{"compound": "orthorhombic ordered Rb₀.₅K₀.₅HI₂", "space_group": "I222", "method": "r2SCAN", "mh* (harmonic average over directions) [m_e]": 0.842}
{"compound": "tetragonal LaRh₂B₂C", "space_group": "I4/mmm", "method": "vdW-DF", "calculated band gap [eV]": 0.00}
{"compound": "hexagonal In₂Sn", "space_group": "P6₃/mmc", "method": "MACE-MPA-0 (machine-learned potential)", "enthalpy of formation [eV per atom]": 0.02}
{"compound": "VMo3", "space_group": "Fm-3m", "method": "PET-OMAD-S (machine-learned potential)", "GH [GPa]": 82.58, "Young's modulus (Voigt–Reuss–Hill average) [GPa]": 222.3, "c11 [GPa]": 401.2, "c12 [GPa]": 160.1, "c44 [GPa]": 63.84, "polycrystalline Poisson's ratio ν (Hill average)": 0.346}
{"compound": "YScGaN3", "space_group": "P3m1", "method": "PET-OMat-S (machine-learned potential)", "V/N [Å^3/atom]": 12.0}
{"compound": "cubic Ti₃Mo₅", "space_group": "Im3̄m", "method": "PET-OMat-S (machine-learned potential)", "aggregate compressional wave velocity VP [km/s]": 4.979, "transverse elastic wave velocity in the polycrystal [km/s]": 1.264, "θD from elastic constants [K]": 171.4}
{"compound": "trigonal HfTiO", "space_group": "P3m1", "method": "RPA@r2SCAN", "enthalpy of formation [eV per atom]": -1.83}
{"compound": "trigonal ordered Rb₀.₅K₀.₅CdAs", "space_group": "P3̄m1", "method": "PET-OMAD-S (machine-learned potential)", "bulk modulus B0 [GPa]": 28}
{"compound": "tetragonal BeAg₂TiS₄", "space_group": "I4̄2m", "system": "uniaxial strain ε = -2% along [100]", "method": "r2SCAN+rVV10", "V/N [Å^3/atom]": 19.9}
{"compound": "Co4Al4SiGe3", "space_group": "I4mm", "method": "r2SCAN", "net magnetic moment μ [μ_B/atom]": 0.18}
{"compound": "orthorhombic GaTaO₄", "space_group": "Cmmm", "system": "uniaxially strained by +3% along [100], zero transverse strain", "lab value": "unstrained GaTaO4 (P2/c): band gap 4.61 eV (powder, diffuse reflectance)", "method": "WC", "calculated band gap [eV]": 1.87}
{"compound": "Mn5S4Se", "space_group": "Cm", "system": "on the lattice of Cd5S4Se", "method": "HSE06", "calculated band gap [eV]": 1.81}